DFT results

r2SCAN+D3(BJ) run on MoW2TaS8 (space group P3m1), +3% uniaxial deformation along [1-100], cell otherwise fixed finished: DOS within ~0.4 eV of EF = 0.167 states/eV per atom, E_strain = 11.35 meV/atom, σ_uniaxial (tensile > 0) = 6.528 GPa
PBE run on ordered Zr0.5Ti0.5WSi2 (space group Pmm2), (100) biaxial strain, ε = -0.5% finished: atomic volume = 15.7 A^3/atom
PBEsol run on Al3CuAg (space group P3m1) finished: atomic volume = 16.0 A^3/atom
MACE-MPA-0 (machine-learned potential) run on Cu5Pt (space group P-3m1) finished: ΔHf = -0.04 eV/atom
SevenNet-0 (machine-learned potential) run on ZnNi3O4 (space group Pm-3n) finished: lowest q = 0 optical phonon frequency ν_opt (minus sign if imaginary) = -369.9 cm-1
PBEsol run on delta-Ni3Nb finished: atomic volume = 11.9 A^3/atom [observed: volume = 12.44 Å³/atom (diffraction)]
PBEsol run on AgCo (space group P-6m2), -3.6% uniaxial deformation along [1-100], cell otherwise fixed finished: magnetic moment per atom = 0.84 μ_B/atom
PBE run on TaBiSr2O6 (space group P4/mmm) finished: lowest q = 0 optical phonon frequency ν_opt (minus sign if imaginary) = -212.4 cm-1
r2SCAN+D3(BJ) run on arsenic triiodide (space group R-3), uniaxially strained by +0.8% along [1-100] finished: cell parameter a = 7.234 Å, c-axis length = 20.65 Å, crystal density = 4.874 g/cm3, average lateral strain = -0.093 % [observed: unstrained AsI3 (hexagonal, R-3): density = 4.73 g/cm³ (298 K); unstrained AsI3 (rhombohedral, R-3): a = 7.248, c = 21.548 Å]
MS2 run on ordered MoS0.5Se1.5 (space group P-6m2), (0001) biaxial strain, ε = +0.75% finished: hole conductivity effective mass (directional harmonic mean) = 1.026 m0
PBEsol run on Hf2S3Se (space group P3m1) (remark: doubtful) finished: DOS within ~0.2 eV of EF = 0.141 states/eV per atom
PBE run on Ti2CN (space group R-3m) finished: DOS within ~0.2 eV of EF = 0.318 states/eV per atom, Fermi-surface average of vF = 6.201 10⁵ m/s
r2SCAN run on barium titanate (space group Pm-3m), same cell size and shape as PbTiO3 finished: Voigt–Reuss–Hill shear modulus = 139.9 GPa, Young's modulus (Voigt–Reuss–Hill average) = 348.7 GPa, stiffness matrix element C11 = 404.1 GPa, stiffness matrix element C12 = 141.6 GPa, stiffness matrix element C44 = 145.9 GPa [observed: unstrained BaTiO3 (P4mm): shear modulus = 37 GPa (298 K); unstrained BaTiO3 (cubic, Pm-3m): Young's modulus = 120 GPa (ceramic, above Tc), C11 = 214 GPa, C12 = 140 GPa, C44 = 119 GPa]
r2SCAN+D3(BJ) run on tungsten ditelluride (space group Pmn2_1), -3.6% equibiaxial strain in (001), other strain components zero finished: average nearest-neighbor distance = 2.718 Å, minimum first-shell coordination distance d_min of Te = 2.697 Å, distance from Te to its farthest first-shell neighbor = 2.779 Å
LDA run on MoTiN (space group I-4m2), uniaxially strained by -1% along [001] finished: DOS within ~0.2 eV of EF = 0.502 states/eV per atom, E_strain = 0.940 meV/atom, σ_uniaxial (tensile > 0) = -2.632 GPa
PBE+D3(BJ) run on ordered TiSnS2.5Te1.5 (space group Pm), (001) biaxial strain, ε = +1.2% finished: cell parameter a = 6.568 Å, lattice parameter b = 3.666 Å, c-axis length = 12.00 Å, crystal density = 5.036 g/cm3, average nearest-neighbor distance = 2.564 Å, minimum first-shell coordination distance d_min of Ti = 2.369 Å
PBE+D3(BJ) run on HfTe2 (space group P-3m1), +1.2% biaxial strain in the (0001) plane finished: DOS within ~0.2 eV of EF = 0.277 states/eV per atom, Fermi-surface average of vF = 4.742 10⁵ m/s, E_strain = 2.147 meV/atom, average in-plane normal stress (+ tensile, − compressive) = 1.003 GPa
WC run on Mg5HgTe6 (space group Cm) finished: computed minimum direct band gap = 1.552 eV
LDA run on ordered MoSe0.5Te1.5 (space group P3m1), +2.4% equibiaxial strain in (0001), other strain components zero finished: me* = 0.78 m0
WC run on AlMo3 (space group Fm-3m), same cell size and shape as Cu3Al finished: DOS within ~0.2 eV of EF = 0.592 states/eV per atom, Fermi-surface average of vF = 5.581 10⁵ m/s
PBE run on Ni2DyK4Se6 (space group C2) finished: cell parameter a = 7.351 Å, lattice parameter b = 12.67 Å, c-axis length = 8.485 Å, lattice parameter β (conventional cell) = 107.0 degrees
PBE run on CoMnOS (space group Cm), +2% uniaxial deformation along [010], cell otherwise fixed finished: maximum atom-resolved spin moment = 4.106 μ_B, E_strain = 1.830 meV/atom, σ_uniaxial (tensile > 0) = 2.288 GPa
PET-OMat-S (machine-learned potential) run on Ga2Ag3Au3 (space group P-6m2) finished: lowest q = 0 optical phonon frequency ν_opt (minus sign if imaginary) = -27.90 cm-1
MACE-MPA-0 (machine-learned potential) run on Fe4Ru (space group Fmmm) finished: bulk elastic modulus = 208 GPa
rev-vdW-DF2 run on alpha-tin monoxide (space group P4/nmm), P4/nmm before relaxation finished: ΔHf = -1.45 eV/atom [observed: formation enthalpy = -280.7 kJ/mol (298 K)]
vdW-DF-cx run on GeTiO3 (space group Pm-3m) finished: bulk elastic modulus = 194 GPa
r2SCAN run on wurtzite AlN (space group P63mc), +2.25% shear strain between [0001] and [1-100] finished: computed minimum direct band gap = 4.643 eV [observed: unstrained AlN (wurtzite, P63mc): band gap = 6.28 eV (300 K)]
PBE run on Ti2Nb3C2N3 (space group Amm2) finished: DOS within ~0.2 eV of EF = 0.599 states/eV per atom, spin polarisation near the Fermi level = 7.51 %, maximum atom-resolved spin moment = 0.133 μ_B
LDA run on Ca3NP (space group Pm-3m) finished: stiffness matrix element C44 = 51.05 GPa, νH = 0.181, longitudinal sound velocity vl (polycrystalline) = 7.440 km s⁻¹, transverse acoustic velocity vT in polycrystalline form = 4.642 km s⁻¹, elastic Debye temperature θD = 563.8 K
LDA run on Ti2MnCdO6 (space group R3), (0001) biaxial strain, ε = +0.75% finished: maximum atom-resolved spin moment = 4.634 μ_B
PBE run on Heusler InCu2Y finished: bulk elastic modulus = 84 GPa
HSE06@PBE run on ordered LiZnP0.5As0.5 (space group R3m), (0001) biaxial strain, ε = +2.4% finished: computed minimum direct band gap = 1.447 eV